Crystal	Symmetry	Case	Method	Remark	Result	lab value
BaCo₂C₂	P4/mbm	-	DFT (r2SCAN)	-	volume 17.5 Å³/atom	-
VCu	Cmmm	-	DFT (r2SCAN)	-	magnetization M 0.00 μB per atom	-
LuCu₇O₁₂	Im-3	-	DFT (r2SCAN)	-	bulk modulus B 213 GPa	-
CuFeIn2O5	P-6m2	-	r2SCAN+U+rVV10	-	volume 12.6 Å³/atom	-
manganese trifluoride	Pm-3m	-	r2SCAN+U	-	theoretical energy gap 0.00 eV	-
Th₃Ni₃Bi₄	P4/nmm	-	DFT (r2SCAN)	-	theoretical density 11.46 g/cm³; signed distance to the hull of all other phases (positive above) 234 meV per atom; cohesive energy per atom 4.56 eV per atom; total density of states (TDOS) at EF 0.43 per eV per atom	-
BaSrPb₂Sn₂	P2/m	-	HSE06 with spin-orbit coupling	-	bandgap calculated using HSE06 with SOC 0.00 eV; signed inversion gap at the HSE06 level (positive if normal, negative if inverted) -1.77 eV	-
YScHfSe₅	C2/m	-	r2SCAN+rVV10	-	signed distance to the hull of all other phases (positive above) 33 meV per atom; cohesive energy per atom 5.44 eV per atom	-
Cs₁₀CrAs₁₄O₄I₂	P1	-	r2SCAN+rVV10	-	bulk modulus B 12 GPa	-
Mg₄HfN₄	C2/m	-	DFT (r2SCAN)	-	formation energy per atom -1.17 eV per atom	-
YZrIrO₆	Pbca	-	DFT (r2SCAN)	-	maximum on-site magnetic moment 0.55 Bohr magnetons; volume magnetization μ0M 0.00 T; energy gain of the FM state over the most stable alternative spin configuration -85 meV per magnetic atom	-
BaV2Se4	I422	-	DFT (r2SCAN)	-	volume 29.6 Å³/atom	-
Y5ThCo3C6	Imm2	(310) surface	DFT (r2SCAN)	-	E_surf 1.16 J/m²	-
LiIr₂H₆	Fm-3m	-	DFT (r2SCAN)	-	theoretical density 8.56 g/cm³; signed distance to the hull of all other phases (positive above) 154 meV per atom; cohesive energy per atom 3.35 eV per atom; total density of states (TDOS) at EF 0.25 per eV per atom	-
MnFeF6	P21/c	-	r2SCAN+U	-	bulk modulus B 25 GPa	-
MoB₂O₆	Cm	-	DFT (r2SCAN)	-	magnetization M 0.00 μB per atom	-
HfV6Rh	Pm	-	DFT (r2SCAN)	-	theoretical energy gap 0.00 eV	-
Hf₂Ni₅N	P-3	-	DFT (r2SCAN)	the magnetic order is undecided	magnetization M 0.00 μB per atom	-
Bi₂OS₂	P4/nmm	-	hybrid DFT (HSE06)	-	theoretical direct gap Eg^dir 1.30 eV	optical gap = 0.99 eV (from a Tauc plot that assumes a direct transition, at an unstated temperature, by diffuse reflectance, on a powder)
Fe₃Ni₂Si₃	P6₃/mcm	double counting: fixed, bands: r2scan, kelvin: 600	r2SCAN+DMFT at 600 K with a fixed double counting	-	magnetic-ion contribution to the states at the poorer edge of the DMFT gap (0 if there is no gap or a wide band sets it) 0.00 %	-
Ti₄MnIn₂Al	P4/mmm	(112) surface	DFT (r2SCAN)	-	WF 4.25 eV	-
Sc₃CoC₄	Immm	(001) surface	DFT (r2SCAN)	-	E_surf 1.95 J/m²	-
Ni2Fe10O15(SeO3)2	R32	-	derived from the RPA on the spins' coupling (on r2SCAN+U's orbitals)	-	RPA energy of the ferromagnetic state relative to the most stable antiparallel order 217 meV per magnetic atom	-
Y₂NiSnSe₆	Pnma	-	r2SCAN+rVV10	-	theoretical density 5.94 g/cm³; signed distance to the hull of all other phases (positive above) 52 meV per atom; cohesive energy per atom 4.58 eV per atom; total density of states (TDOS) at EF 0.20 per eV per atom	-
GaSb₃O₆	P-1	-	r2SCAN+rVV10	-	theoretical density 5.50 g/cm³; signed distance to the hull of all other phases (positive above) 46 meV per atom; cohesive energy per atom 4.43 eV per atom	-
NaMnFeO5	Cmc21	-	DFT (r2SCAN)	-	volume 10.5 Å³/atom	-
Ag2Mg2SiO5	I4/mcm	-	DFT (r2SCAN)	-	theoretical density 5.29 g/cm³; signed distance to the hull of all other phases (positive above) 323 meV per atom; cohesive energy per atom 4.68 eV per atom	-
MnCo4Ru2B5	P-3m1	-	DFT (r2SCAN)	-	maximum on-site magnetic moment 3.55 Bohr magnetons; volume magnetization μ0M 0.00 T; abs(P(EF)) 0.00 %; energy gain of the FM state over the most stable alternative spin configuration -77.8 meV per magnetic atom	-
MnBe₃	Pmm2	-	DFT (r2SCAN)	-	theoretical density 3.77 g/cm³; signed distance to the hull of all other phases (positive above) 19 meV per atom; cohesive energy per atom 3.82 eV per atom; total density of states (TDOS) at EF 0.24 per eV per atom	-
SnGeC	P-3m1	-	DFT (r2SCAN)	-	volume 18.1 Å³/atom	-
ScNb₃Fe₈	P3m1	-	DFT (r2SCAN)	-	bulk modulus B 149 GPa	-
ZrSbAs	Pnnm	-	r2SCAN+rVV10	-	formation energy per atom -0.79 eV per atom	-